1. GaSr2VO6 (space group P4/mmm): DFT-PBEsol formation energy -2.7 eV atom⁻¹
2. hexagonal Pt2Si, +2.4% equibiaxial strain in (0001): PW91 atomic volume 15 Å³ per atom [experiment: unstrained Pt2Si (I4/mmm): volume 15.49 Å³/atom (diffraction)]
3. MgAu3 (space group Cmmm): AM05 (remark: doubtful: it includes the strain energy of another functional's geometry) formation energy -0.4 eV atom⁻¹
4. CdZnSSe (space group R3m): rev-vdW-DF2 atomic volume 24 Å³ per atom
5. AlBN2 (space group P3m1), at 5 GPa: GW (G₀W₀@PBE) calculated energy band gap 5.4 eV
6. NiCoO2 (space group R-3m), lattice parameters set to PtCoO2 values: DFT (LDA) (remark: doubtful) DOS near EF (about ±0.2 eV) 0.708 states/eV per atom
7. KAgBr2 (space group P-3m1): DFT (LDA) atomic volume 27 Å³ per atom
8. Ga7N3As3P (space group R3m): DFT-PBE DOS near EF (about ±0.4 eV) 0.112 states/eV per atom
9. cubic PbHfO3 (space group Pm-3m), started as Pmmm: DFT (LDA) atomic volume 14 Å³ per atom [experiment: PbHfO3 (Pbam): volume 13.97 Å³/atom (diffraction)]
10. rutile TiO2 (space group P42/mnm), on the lattice of MoO2: DFT-PBE incompressibility 142 GPa [experiment: unstrained TiO2 (rutile, P42/mnm): bulk modulus 222 GPa (298 K)]
11. ZrCrN2 (space group P4/mmm): DFT-PBEsol aggregate compressional wave velocity VP 8.186 km/s, polycrystalline shear wave velocity 4.794 km/s, Debye characteristic temperature from elastic data 722.1 K
12. TaRhCo2 (space group P4/mmm): DFT-PBEsol elastic stiffness constant C13 198.4 GPa, elastic stiffness constant C33 413.1 GPa, elastic stiffness constant C44 198.4 GPa, Voigt-Reuss-Hill Poisson ratio ν_VRH 0.266, aggregate compressional wave velocity VP 6.028 km/s, polycrystalline shear wave velocity 3.404 km/s
13. Ga3SbN4 (space group Cm): MACE-MPA-0 (machine-learned potential) wavenumber of the lowest-lying optical phonon at the Brillouin zone centre (negative if imaginary) 61.00 1/cm
14. NbSnSi4Ge6 (space group C222): GFN1-xTB (tight binding) atomic volume 23 Å³ per atom
15. Cu2Mn2AsSb (space group P2_1/m), -4.5% uniaxial deformation along [100]: SevenNet-0 (machine-learned potential) E(ε) − E(0) 4.731 meV/atom, uniaxial stress σ (positive in tension) -2.038 GPa
16. Ca3Ga8 (space group Immm), +2% biaxial strain in the (001) plane: PET-OMat-S (machine-learned potential) E(ε) − E(0) 4.949 meV/atom, mean in-plane stress (negative in compression) 1.745 GPa
17. Ta2NiO5, sheet: DFT-PBEsol EA 5.5 eV
18. TiSnO4 (space group Cmmm): SevenNet-0+D3(BJ) (machine-learned potential) (remark: without LO-TO splitting) highest phonon wavenumber at q = 0 (without LO–TO splitting) 748 1/cm
19. orthorhombic MgGeN2 (space group Pna21): LAK atomic volume 12 Å³ per atom
20. Ba3ZrSn2O9 (space group Cmmm): vdW-DF-cx atomic volume 15 Å³ per atom
21. TiZr2NbSi4 (space group Pmmm), +2.4% (001) biaxial strain, out-of-plane dimension fixed: DFT-PBEsol mean nearest-neighbour distance 2.655 Å, shortest Si nearest-neighbour distance 2.607 Å, largest Si–ligand distance in the first coordination shell 3.088 Å
22. TaMoSe4, free-standing 2D crystal: DFT-PBE wavenumber of the lowest-lying optical phonon at the Brillouin zone centre (negative if imaginary) 68.89 1/cm
23. VPtSe4 (space group C2/m), -2.4% equibiaxial strain in (100): PBE+D3(BJ) largest V–ligand distance in the first coordination shell 2.498 Å, relative change in the (100) interplanar spacing 2.937 %
24. zincblende GaN: PET-OMat-S (machine-learned potential) atomic volume 12 Å³ per atom [experiment: GaN (P63mc): volume 11.52 Å³/atom (diffraction)]
25. PdCo (space group P-6m2): WC (remark: doubtful: it includes the strain energy of another functional's geometry) formation energy 0.1 eV atom⁻¹
26. WTiSe3Te, free-standing 2D crystal, isotropic in-plane strain of +1.5%: revPBE DOS near EF (about ±0.2 eV) 0.567 states/eV per atom
27. Sr2HfZrO6 (space group Fm-3m): DFT-PBEsol wavenumber of the lowest-lying optical phonon at the Brillouin zone centre (negative if imaginary) -177.3 1/cm
28. double perovskite Ba2CoWO6, +1.5% equibiaxial strain in (001): DFT-PBE magnetic moment 0.3 μ_B/atom [experiment: unstrained Ba2CoWO6 (Fm-3m): saturation moment per atom 0.21 μB (in a saturating field, 1.6 K, pulsed-field magnetization)]
29. TiW2TaSi4 (space group Pmm2): WC DOS near EF (about ±0.2 eV) 0.447 states/eV per atom
30. GeSe2, free-standing 2D crystal, lattice parameters set to GeS2 values: PBE+SOC ionisation energy 4.4 eV
31. KSrFe4As4 (space group C2/m): rSCAN (remark: doubtful: it includes the strain energy of another functional's geometry) formation energy -0.3 eV atom⁻¹
32. LaYAl2O6 (space group I-42m), +2.4% equibiaxial strain in (001): DFT-PBE (remark: doubtful) direction-averaged hole mass mh (harmonic mean) 2.216 m_0